First-principles data

## InGaS3 in #8, -0.75% (010) biaxial strain
r²SCAN+D4 results
computed smallest direct gap: 1.867 eV
observed: unstrained InGaS3 (P61): band gap = 2.73 eV (imaging spectroscopic ellipsometry)

## Ta2WCo9 in #160, -0.75% [0001] uniaxial strain
EAM (force field) results
volume: 12.2 Å³/atom

## CoFe2Ni in #25
MACE-MPA-0 (machine-learned potential) results
lowest optical phonon at the zone centre (negative if imaginary): 128.2 cm⁻¹

## pyrochlore lanthanum dititanate, +1% (001) biaxial strain
MACE-MPA-0 (machine-learned potential) results
lowest optical phonon at the zone centre (negative if imaginary): -179.3 cm⁻¹

## PdPb4 in #68, -0.5% [010] uniaxial strain
MACE-MPA-0 (machine-learned potential) results
energy relative to the unstrained cell: 0.076 meV/atom
uniaxial stress, positive in tension: -0.168 GPa

## zinc-blende MnN in F-43m, +1% biaxial strain in the (110) plane
r2SCAN results
remark: without LO-TO splitting
top optical phonon: 561 cm-1

## Ta2Mo2O11 in R-3m
PBE+D3(BJ) results
mean electron mass: 0.71 m_e

## HfNb3N4 in C2/c
revPBE results
density of states within about 0.4 eV of the Fermi level: 0.307 states/eV per atom